DFT results

Bi2InO4F (space group C2/m), (010) facet, 6.8 Å thick by PBEsol => ionization potential 6.0 eV
RuAg2S2F4 (space group C2/m) by LDA => density of states within about 0.4 eV of the Fermi level 0.416 states/eV per atom, spin polarisation near the Fermi level -37.18 %, largest spin moment on one atom 0.805 μB
La3Rh9B2Sb (space group P-3m1), Cl-on-B substitution, 1 in every 4 substituted by r2SCAN => density of states within about 0.4 eV of the Fermi level 0.583 states/eV per atom
TaCuAl6 (space group P4/mmm), neutral Cu vacancy, calculated in a cell of 32 atoms by r2SCAN+SOC => density of states within about 0.4 eV of the Fermi level 0.489 states/eV per atom
MgHfNiZn (space group F-43m), (110) facet, 8.9 Å thick by vdW-DF-cx => density of states within about 0.2 eV of the Fermi level 0.649 states/eV per atom
HfZrV2S8 (space group C2/m), 2D sheet, 1L nanosheet by r2SCAN+D3(BJ) => density of states within about 0.2 eV of the Fermi level 0.307 states/eV per atom, spin polarisation near the Fermi level 94.25 %, largest spin moment on one atom 1.202 μB
Fe2Co3Ni4 (space group C2/m), Pd-on-Ni substitution (next to 5 Co, 2 Fe and 5 Ni), 1 in every 16 substituted by HSE06 => density of states within about 0.4 eV of the Fermi level 0.278 states/eV per atom, spin polarisation near the Fermi level -30.80 %, net spin moment of the cell 59.52 μB, largest spin moment on one atom 3.296 μB
6H-BaFeO3 (space group P63/mmc), Ru substituting for Fe (site 2 of 2), 1 in 6 by PBEsol (remark: doubtful) => substitution energy 0.9 eV
CsRbHgF6 (space group P3m1), neutral H in an interstitial position, calculated in a cell of 27 atoms by optB86b-vdW (remark: doubtful: the cells may differ in a second way, such as a distortion that only some of them made, so their differences needn't come from the stated change) => density of states within about 0.4 eV of the Fermi level 0.552 states/eV per atom
MgTaRh2 (space group P4/mmm), Hf substituting for Ta, 1 in 8 by AM05 => density of states within about 0.4 eV of the Fermi level 0.765 states/eV per atom
monoclinic Ba2BiTaO6 by HSE06 => calculated widest gap near the Fermi level 3.547 eV, calculated gap between filled and empty levels 3.547 eV [lab value: Ba2BiTaO6 (R-3): band gap 3.2 eV (film, 40 nm, optical absorption)]
C3Se2Cl4 (space group P2_1/m), neutral C vacancy (next to 2 C), calculated in a cell of 36 atoms by r2SCAN+D3(BJ) => mean outward shift of the defect site's first shell of neighbours -0.210 Å, largest shift of a host atom 1.221 Å
digallium pentatelluride (space group Cmc2_1) by rVV10 => formation energy -0.2 eV per atom
FePd9Ag2 (space group P4/mmm), Au-on-Ag substitution, 1 in every 4 substituted by r2SCAN => substitution energy -0.2 eV
HfTiSSe3, neutral Ti on the Hf site in a sheet, 36-atom host supercell, chemical potentials taken from the elemental phases by PBEsol => formation energy 0.6 eV
Ba3NiO5 (space group I4/mcm), S substituting for O (next to 6 Ba), 1 in 20 by HSE06 (remark: doubtful: it includes the strain energy of another functional's geometry) => substitution energy 1.6 eV